Compound	Space group	Case	Method	V/N [Å3/atom]	experiment
GeLa3Si2Zn3	#155	-	LDA	21.5	-
Zn3Sn	R-3m	-	GGA-PBEsol	18.0	-
CuGe3NiO8	#8	-2.25% equibiaxial strain in (100)	HISS	9.8	-
Al3Cu3NbTa	#99	+1.5% equibiaxial strain in (001)	r²SCAN	14.8	-
Ga3PtSc2	#156	-	GGA-PBEsol	17.4	-
Cu3K2P2Rb	#166	-	OFR2	23.0	-
GeS5SeSn2	#156	-	r2SCAN+D3(BJ)	22.5	-
AlGeTa4	#97	-	rev-vdW-DF2	17.0	-
Y2O3	R-3c	-	GGA-PBEsol	14.3	Y2O3 (Ia-3): volume = 14.87 Å³/atom (diffraction)
Au4BP	P4/mmm	-	mBEEF	16.1	-
Nb2TaW3	#38	-	HSE	16.7	-
PdSbSr	#63	-	PET-OMAD-S (machine-learned potential)	26.6	-
Hg2MgS4Sn	#121	-	HSE	26.8	-
LiScIrP	F-43m	-	WC	13.8	-
Cu2IrRh	#99	-	HSE	13.0	-
cubic AsB	#216	ε_[001] = -2%, uniaxial	GFN1-xTB (tight binding)	12.9	unstrained AsB (F-43m): volume = 13.63 Å³/atom (diffraction)